{"compound": "BaSO4", "space_group": "Pnma", "method": "r²SCAN", "modulus of the sulfur nuclear quadrupole coupling e²Qq/h [MHz]": 1.40, "max. NQR freq. (S) [MHz]": 0.766, "experiment": "quadrupole coupling 1.76 MHz (for S, for ³³S, by solid-state NMR)"}